Simulation summary

We ran DFT-PBEsol on trigonal dizirconium carbide (Zr₂C) (P-3m1, no. 164) and found that its cell volume per atom is 17 Å³/atom. We ran PBEsol+D3 on the (001) surface of HgSe (Pmmn) (12.8 Å film) (remark: doubtful: it includes the strain energy of another functional's geometry) and found that its γ_surf is 0.4 J m-2. When the Sn_Al defect (site 3 of 4) in rhombohedral ZrHf₂Al₄C₆ (R3m, no. 160) (1 in 16) is calculated with DFT-HSE06, the substitution energy is 1.9 eV. When the monoclinic SnCdGe₂O₆ (010) surface (C2/c, no. 15) (10.0 Å film) is calculated with DFT (LDA), the calculated Eg is 1.4 eV. When a neutral Mg vacancy (next to 4 Mg and 4 Pt) in Mg5Pt2 (P-1) (28-atom cell, Pt-rich) is calculated with DFT-PBEsol, the defect formation enthalpy ΔHf is 1.0 eV. We ran rVV10 on a 2D sheet of monoclinic SbSeO (C2, no. 5) (2 layers) and found that its VBM depth below vacuum is 5.2 eV. We ran HSE12 on tetragonal CuRhHf₄ (P4/mmm, no. 123) and found that its near-Fermi-level density of states (DOS, window half-width ≈ 0.4 eV) is 0.431 states/eV per atom. When the tetragonal Cd₄MgSe₅ (100) surface (I-4, no. 82) (14.4 Å film) is calculated with DFT (LDA) (remark: doubtful: it includes the strain energy of another functional's geometry), the γ_surf is 0.8 J m-2. When Cd substituting for Ga in a sheet of GaSF (1 in 12) is calculated with HISS, the VBM depth below vacuum is 9.4 eV. We ran DFT-HSE06 on the rhombohedral In₄ZnP₄S (11-20) surface (R3m, no. 160) (4.1 Å film) and found that its calculated Eg is 2.5 eV. We ran MS-PBEl on a (010) film of Ge9C (about 8 Å thick, with Si for the outermost Ge) and found that its VBM depth below vacuum is 4.7 eV. When the tetragonal Pt₂FeW (100) surface (I4/mmm, no. 139) (5.7 Å film) is calculated with DFT-PBEsol, the magnetization M is 0.7 μ_B/atom. When the (010) surface of CsK2Cl3 (Immm) (9.8 Å film) is calculated with HSE12, the calculated smallest valence-to-conduction band gap at the same k-point is 6.342 eV. When a (001) thin film of PdTiP (about 11 Å thick (on the ordered crystal's own axes), with Zr for the outermost Ti) is calculated with DFT-PBEsol, the near-Fermi-level density of states (DOS, window half-width ≈ 0.2 eV) is 0.743 states/eV per atom. When Cr substituting for Sn in a sheet of WSnS4 (1 in 6) is calculated with DFT-HSE06, the E_vac − EF is 6.1 eV. When orthorhombic Al₂Zr₅Sb (Fmmm, no. 69) is calculated with DFT-r2SCAN, the lattice parameter a is 10.38 Å, the cell length b is 10.38 Å and the c lattice constant is 12.58 Å. When orthorhombic Ti₃ZrGe₂ (Fmm2, no. 42) is calculated with AM05, the near-Fermi-level density of states (DOS, window half-width ≈ 0.4 eV) is 0.714 states/eV per atom. We ran PBEsol+DMFT on A15 Cr₃Ge and found that its highest long-lived on-site d-electron moment in the paramagnetic (PM) phase is 0.169 Bohr magnetons, its largest instantaneous d-electron local moment is 1.956 Bohr magnetons and its quasiparticle mass enhancement is 1.279. When the Cs_Ba defect in cubic InWBa₂O₆ (Fm-3m, no. 225) (1 in 8) is calculated with SG4 (remark: doubtful: it includes the strain energy of another functional's geometry), the substitution energy is 1.5 eV. When tetragonal SnCd₂SiAs₄ (I-4, no. 82) is calculated with DFT-HSE06, the formation energy is -0.2 eV atom⁻¹. When the As_Se defect (site 3 of 3) in monoclinic PdTa₂Se₆ (C2/m, no. 12) (1 in 30) is calculated with MS-B86bl (remark: doubtful: it includes the strain energy of another functional's geometry), the substitution energy is 1.2 eV. When the Bi_Si defect in CaIrO3-type magnesium metasilicate (25% Bi) is calculated with DD-r²SCANH, the calculated energy of the lowest unoccupied state relative to the highest occupied state is 3.458 eV, the net spin magnetic moment per cell is 1 Bohr magnetons and the max. atomic spin moment ms is 0.461 Bohr magnetons. We ran DFT-PBEsol on the Ti_Ni defect in rhombohedral NiBa₃O₄ (R-3c, no. 167) (1 in 4) (remark: doubtful: the run may have ended in a false, metastable or unconverged electronic or spin state) and found that its calculated largest Eg near the Fermi energy is 0.586 eV and its calculated energy of the lowest unoccupied state relative to the highest occupied state is 0.000 eV. When a 2D sheet of trigonal Nb₂CSe₂ (P-3m1, no. 164) (1 layer) is calculated with DFT (LDA), the near-Fermi-level density of states (DOS, window half-width ≈ 0.2 eV) is 0.194 states/eV per atom. We ran BLYP on a (100) thin film of Ni₂PdCoFe₂ (about 11 Å thick (on the ordered crystal's own axes)) and found that its magnetization M is 1.5 μ_B/atom. We ran DFT-HSE06 on a (100) thin film of Ga₂Ni₂Ca (about 8 Å thick, with Li for the outermost Ca) and found that its near-Fermi-level density of states (DOS, window half-width ≈ 0.2 eV) is 0.395 states/eV per atom. We ran DFT-HSE06 on the orthorhombic Sn₄Co (110) surface (Ccce, no. 68) (5.4 Å film) and found that its calculated Eg is 0.0 eV. When Mo substituting for Ti in LaTiAlGe2 (I-4m2) (1 in 5) is calculated with DFT-HSE06, the near-Fermi-level density of states (DOS, window half-width ≈ 0.4 eV) is 0.458 states/eV per atom. When wolframite-type ScNbO4 (P2/c) is calculated with HSE12s, the calculated smallest valence-to-conduction band gap at the same k-point is 5.546 eV. As measured, it has a band gap of 4.8 eV (monoclinic wolframite-type, powder, UV-vis diffuse reflectance). We ran DFT-HSE06 on the orthorhombic PdV₄ (010) surface (Fmmm, no. 69) (8.5 Å film) and found that its E_vac − EF is 4.8 eV. We ran optB86b-vdW on a 2D sheet of trigonal P₂WO₈ (P-3m1, no. 164) (1 layer) and found that its electron affinity χ is 8.1 eV. When Cl substituting for O (site 1 of 2) in TaTi2O6 (P42/mnm) (1 in 24) is calculated with HISS, the net spin magnetic moment per cell is 5 Bohr magnetons and the max. atomic spin moment ms is 0.745 Bohr magnetons.